{"formula": "AlB2-type yttrium diboride", "sg": "No. 191", "xc": "DFT-r2SCAN", "V/N [Å^3/atom]": 12.1, "experiment": "volume 12.12 Å³/atom (diffraction)"}
{"formula": "Bi₈TeSe₃", "sg": "No. 156", "case": "indium-on-bismuth substitution (In_Bi) (site 6 of 8), 1/32 substitution", "xc": "PBE+D3(BJ)", "density of states within about 0.4 eV of the Fermi energy [states/eV per atom]": 0.442}
{"formula": "In₂Sc₂YN₅", "sg": "No. 71", "case": "silicon-on-nitrogen substitution (Si_N) (next to 2 In and 4 Sc), Si doping level: 4%", "xc": "DFT-PBE", "net spin magnetisation per cell [μB]": 1, "maximum local spin moment [μB]": 0.212}
{"formula": "Ga₂SeS", "sg": "No. 160", "case": "atomically thin sheet, N = 2 layers", "xc": "HSE06@PBE", "remark": "doubtful", "electron affinity χ [eV]": 3.50}
{"formula": "Sb₂SSeTe", "sg": "No. 160", "case": "atomically thin sheet, N = 2 layers", "xc": "PBE+D3(BJ)", "remark": "doubtful", "electron affinity χ [eV]": 5.51}
{"formula": "wurtzite aluminium nitride", "sg": "No. 186", "case": "(101̄0) surface, 10.8 Å thick film", "xc": "DFT-PBE", "average nearest-neighbour interatomic distance [Å]": 1.853, "slab thickness between the outermost nuclei [Å]": 8.972, "closest atom–atom distance [Å]": 1.779}
{"formula": "NbTi₂Hf₂N₅", "sg": "No. 160", "xc": "r²SCAN+SOC", "density of states within about 0.4 eV of the Fermi energy [states/eV per atom]": 0.366}
{"formula": "ε-Cu3Sn", "sg": "Pmmn", "case": "(100) surface, 6.4 Å film", "xc": "DFT (LDA)", "remark": "doubtful: it includes the strain energy of another functional's geometry", "γ_surf [J m⁻²]": 1.55}
{"formula": "MoTiSi", "sg": "No. 46", "xc": "DFT-PBE", "enthalpy of formation [eV atom⁻¹]": -0.56}
{"formula": "orthorhombic tridymite (silicon(IV) oxide)", "sg": "No. 20", "case": "(110) surface, 13.1 Å thick film", "xc": "DFT (LDA)", "E_vac − E_VBM [eV]": 6.71, "experiment": "SiO2 (amorphous): ionisation energy 9.4 eV"}
{"formula": "mercury(II) telluride", "case": "(110) slab, ~12 Å thick", "xc": "HSE06@PBE", "calculated bandgap [eV]": 0.99}
{"formula": "AlInN₂", "sg": "No. 156", "case": "neutral antisite aluminum on the indium sublattice (Al_In), 36-atom supercell, elemental reference states", "xc": "SevenNet-l3i5+D3(BJ) (machine-learned potential)", "defect formation energy [eV]": -3.31}
{"formula": "rock-salt barium monosulfide", "sg": "No. 225", "case": "(110) surface, 6.8 Å thick film", "xc": "DFT-HSE06", "E_vac − E_VBM [eV]": 4.01, "experiment": "BaS (cubic, Fm-3m): ionisation energy 4.9 eV (298 K, photoelectric threshold)"}
{"formula": "hexagonal CdH₂O₂", "case": "neutral vacant cadmium site (Va_Cd), 30-site supercell", "xc": "DFT (LDA)", "net spin magnetisation per cell [μB]": 2, "maximum local spin moment [μB]": 0.175}
{"formula": "Hg₅S₂Se₂Te", "sg": "No. 44", "case": "(100) surface, 8.7 Å thick film", "xc": "DFT-PBE", "electron affinity χ [eV]": 4.63}
{"formula": "Cu", "sg": "Fm-3m", "case": "neutral H interstitial, 27-atom cell, from the pure elements", "xc": "DFT-PBE", "defect formation energy [eV]": 0.46}
{"formula": "nickel monoselenide", "sg": "No. 129", "case": "atomically thin sheet, N = 2 layers", "xc": "PBE+D3(BJ)", "average nearest-neighbour interatomic distance [Å]": 2.352, "out-of-plane distance between the outermost atoms [Å]": 8.181, "average interlayer distance d [Å]": 5.136}
{"formula": "AlNbHfC", "sg": "No. 164", "case": "neutral vacant aluminum site (Va_Al), 32-site supercell", "xc": "DFT-PBEsol", "density of states within about 0.4 eV of the Fermi energy [states/eV per atom]": 0.446}
{"formula": "GaInN₂", "sg": "No. 8", "case": "(010) surface, 6.7 Å thick film", "xc": "r²SCAN+D3(BJ)", "E_vac − E_VBM [eV]": 5.67}
{"formula": "CsCl-type RuSi", "sg": "Pm-3m", "case": "(110) surface, 4.2 Å film", "xc": "PW91", "remark": "doubtful: it includes the strain energy of another functional's geometry", "γ_surf [J m⁻²]": 1.83}
{"formula": "B2 cobalt monoaluminide", "sg": "No. 221", "xc": "DFT-r2SCAN", "remark": "doubtful: the average over energy may be far from the value at the Fermi level itself, and can even change the other way", "density of states within about 0.4 eV of the Fermi energy [states/eV per atom]": 0.389}
{"formula": "antimony selenide iodide", "sg": "No. 62", "case": "neutral vacant selenium site (Va_Se), 24-site supercell", "xc": "r²SCAN+rVV10", "calculated width of the largest electronic gap close to E_F [eV]": 1.573, "calculated energy of the lowest unoccupied state relative to the highest occupied state [eV]": 1.573, "experiment": "undoped SbSeI (Pnma): band gap 1.7 eV (powder, diffuse reflectance)"}
{"formula": "GaAlN₂", "sg": "No. 115", "case": "(100) surface, 14.1 Å thick film", "xc": "DFT-PBEsol", "γ_surf [J m⁻²]": 2.17}
{"formula": "NiTiSi₂", "sg": "No. 25", "case": "zinc-on-silicon substitution (Zn_Si) (site 1 of 2), 1/16 substitution", "xc": "DFT-PBE", "ΔE_sub [eV]": 0.01}
{"formula": "ZrHf", "sg": "No. 187", "case": "(112̄0) surface, 9.7 Å thick film", "xc": "DFT-PBE", "γ_surf [J m⁻²]": 1.74}
{"formula": "GaCaGeH", "sg": "No. 156", "xc": "SevenNet-0+D3(BJ) (machine-learned potential)", "V/N [Å^3/atom]": 17.0, "experiment": "volume 17.90 Å³/atom (diffraction)"}
{"formula": "NiLaSi", "sg": "No. 109", "case": "(110) surface, 7.3 Å thick film", "xc": "DFT-r2SCAN", "density of states within about 0.2 eV of the Fermi energy [states/eV per atom]": 0.637}
{"formula": "BAlAsSb", "sg": "R3m", "case": "(11-20) surface, 7.8 Å film", "xc": "PBE+rVV10L", "calculated bandgap [eV]": 0.61}
{"formula": "Al₂In₂BAs₅", "sg": "No. 1", "case": "neutral vacant indium site (Va_In) (site 2 of 2), 30-atom supercell, elemental reference states", "xc": "optB88-vdW", "remark": "doubtful: it includes the strain energy of another functional's geometry", "defect formation energy [eV]": 1.98}
{"formula": "magnesium monoxide", "sg": "No. 139", "case": "fluorine-on-oxygen substitution (F_O), (001)-oriented, in-plane biaxial strain of -1.2%, 1 of 16 sites doped", "xc": "DFT-PBE", "length of lattice vector a [Å]": 2.967, "c-axis length [Å]": 4.386, "mean distance between the dopant and its 6 nearest neighbours [Å]": 2.221, "volumetric strain based on volume per atom [%]": 2.433}
{"formula": "BaSrZr2O6", "sg": "Fm-3m", "xc": "rigid-ion Morse (force field)", "V/N [Å^3/atom]": 14.6}
{"formula": "In₃P₂As", "sg": "No. 156", "case": "(112̄0) surface, 4.3 Å thick film", "xc": "DFT-PBE", "γ_surf [J m⁻²]": 0.42}